DFT results

compound & symmetry & system & method & remark & V/N [A^3/atom] & experiment \\
\hline
GaKGeS$_{4}$ & #82 & - & DFT-PBEsol & - & 25.5 & - \\
MoZnO$_{4}$ & #88 & at 8 gigapascals & DFT-r2SCAN & - & 10.3 & MoZnO4 (P-1) at ambient pressure: volume = 14.27 Å³/atom (diffraction) \\
La3Y3InGa2Ge3 & C2 & - & DFT-PBEsol & - & 25.3 & - \\
CuLuGe & #186 & - & DFT-PBEsol & - & 17.2 & - \\
PdCo$_{3}$Ni$_{2}$ & #187 & -1% (11$\bar{2}$0) biaxial strain & DFT-r2SCAN & - & 11.4 & - \\
Al$_{2}$CuSc & #123 & - & DFT (LDA) & - & 15.3 & - \\
2H-WSe2 & P63/mmc & - & r2SCAN+D3(BJ) & - & 20.5 & volume = 20.26 Å³/atom (diffraction) \\
NaAlSiO4 & I-4 & - & PET-MAD-S 1.6 (machine-learned potential) & - & 13.3 & NaAlSiO4 (P32): volume = 13.44 Å³/atom (300 K, diffraction) \\
SnMg$_{2}$O$_{4}$ & #36 & at 5 gigapascals & BLYP & - & 10.9 & - \\
VW$_{4}$HfN$_{6}$ & #156 & - & PET-OMat-S (machine-learned potential) & not the ground state & 10.3 & - \\
beta-SrCN$_{2}$ & #166 & - & DFT (LDA) & - & 16.2 & volume = 17.12 Å³/atom (293 K, diffraction) \\
Si2C3 & C2/m & - & MACE-MPA-0 (machine-learned potential) & doubtful: it relaxed to a cell whose proportions differ from the given one's by over 8% & 9.8 & - \\
Au$_{2}$AgPd$_{3}$O$_{6}$ & #10 & - & DFT-PBEsol & - & 13.5 & - \\
Al$_{3}$Mo$_{4}$ & #139 & - & MS0 & - & 15.3 & - \\
AlBN2 & Pmc21 & -3.6% biaxial strain in the (100) plane & DFT-r2SCAN & - & 7.6 & - \\
CoLaPoO$_{6}$ & #149 & +1.5% (0001) biaxial strain & DFT-r2SCAN & - & 13.8 & - \\